| crystal | space group | case | functional | remark | volume [Å³/atom] | measured |
|---|---|---|---|---|---|---|
| CsTlCl3 | Fm-3m | -2% biaxial strain in the (001) plane | r²SCAN | - | 33.7 | - |
| trigonal Ti4Al2CN | P-3m1 | - | PET-MAD-S 1.6 (machine-learned potential) | - | 13.5 | - |
| Li7Sn2 | Cmmm | - | AM05 | - | 17.6 | volume = 17.84 Å³/atom (diffraction) |
| cubic ReO3 | - | - | PET-OMat-S (machine-learned potential) | - | 13.6 | volume = 13.02 Å³/atom (diffraction) |
| CoNi2Ru | P3m1 | - | PBEsol | - | 11.3 | - |
| WSSe | R3m | - | LDA | - | 18.1 | - |
| rhombohedral InCrO3 | R3c | +1% equibiaxial strain in (10-10) | PBE | - | 11.4 | - |
| TiBiFe2O6 | R3 | +1.6% uniaxial strain along [1-100] | PET-OMat-S (machine-learned potential) | not the ground state | 12.2 | - |
| trigonal WMoB4 | P-3m1 | +2.4% equibiaxial strain in (0001) | MACE-MPA-0 (machine-learned potential) | - | 9.6 | - |
| hexagonal WNbSe4 | P-6m2 | - | rev-vdW-DF2 | - | 21.2 | - |
| Ag | Fm-3m | - | PBE | - | 17.8 | volume = 17.05 Å³/atom (293 K, diffraction) |
| trigonal Ga3PAs2 | P3m1 | +1.5% equibiaxial strain in (0001) | SevenNet-0 (machine-learned potential) | - | 23.1 | - |